Simulation summary

ZrNb5 in P2/m, -0.75% uniaxial strain along [010]; PBE; maximum first-shell bond length around zirconium 3.427 angstrom; average Poisson strain 0.337 %
In3AlP2As2 in Pm; HSE06; calculated Eg 1.3 eV
Hf2SnSiO8 in I-4m2, tetragonal, ε_biax = +2% in the (100) plane; r2SCAN; electron effective mass 0.60 mₑ
ordered W0.5Mo0.5Si2 in P2, monoclinic; HSE03; calculated Eg (direct) 0.900 eV
Heusler TiRu2Al; PBEsol; average volume per atom 14 Å³ per atom
LaTaCoAu in Amm2, orthorhombic; MACE-MPA-0 (machine-learned potential); E_form 0.0 eV per atom
MnPdTe2 in P-3m1, trigonal, -1% axial strain in the [0001] direction; LDA; net spin moment 0.9 μB/atom
D019 YAl3 in P63/mmc; PET-OMAD-S (machine-learned potential); average volume per atom 19 Å³ per atom
4H-SnS2, (0001) biaxial strain, ε∥ = +1.6%, ε⊥ = 0; PBE+D3; energy relative to the unstrained structure 5.473 meV per atom; mean in-plane stress (negative in compression) 2.268 GPa
Cs2CdF2Cl2 in P4/mmm; PET-MAD-S 1.6+D3(BJ) (machine-learned potential); bulk elastic modulus 25 GPa
Cs2TaNbS6 in Fm-3m, cubic; RPBE; E_form -0.8 eV per atom
K2Li2OI2 in I4/mmm, tetragonal; PBEsol+D3; calculated Eg (direct) 2.848 eV
SnGe3Si2N8 in Pm, monoclinic, -0.5% axial strain in the [100] direction; PBEsol (remark: doubtful); directional harmonic mean hole mass ⟨1/mh*⟩⁻¹ 1.591 mₑ
KMgSb in P4/nmm, tetragonal; LDA; shear modulus (VRH average) 16.91 GPa; E_VRH 42.33 GPa; elastic stiffness coefficient c11 63.59 GPa; elastic stiffness coefficient c12 10.58 GPa; elastic stiffness coefficient c13 16.55 GPa
Na2TeO3 in Pma2, +1.5% uniaxial strain along [100], other dimensions held; PBE (remark: doubtful: it includes the strain energy of another functional's geometry); energy relative to the unstrained structure -1.707 meV per atom
TiSiO4 in F-43m; r2SCAN (remark: without LO-TO splitting); highest-frequency Γ mode without LO–TO splitting 1094 1/cm
V3S2Se4, isolated sheet, at the lattice parameters of Sn3S2Se4; PBEsol (remark: doubtful); workfunction 5.4 eV
Mo2Se2TeS, isolated sheet, biaxial in-plane strain ε = +0.75%; r2SCAN; workfunction 5.2 eV
ordered Zr0.25Ti0.75O2 in P-4m2, tetragonal, -1.5% axial strain in the [110] direction; PET-OMat-S (machine-learned potential); average volume per atom 12 Å³ per atom
Sn2GeSi in Pmm2, +1.5% biaxial strain in the (100) plane; PET-OMAD-S (machine-learned potential); average volume per atom 28 Å³ per atom
rock-salt TiB in Fm-3m; PBEsol; bulk elastic modulus 184 GPa
B1 CrN; PBE (remark: not the ground state); bulk elastic modulus 207 GPa; vs lab value: bulk modulus = 257 GPa (powder, 300 K, synchrotron X-ray diffraction in a large-volume press)
Y3TaO7 in Cmmm, orthorhombic; MACE-MPA-0+D3(BJ) (machine-learned potential); E_form -3.6 eV per atom
HfTi2MoSi8 in Pm; r2SCAN; average volume per atom 15 Å³ per atom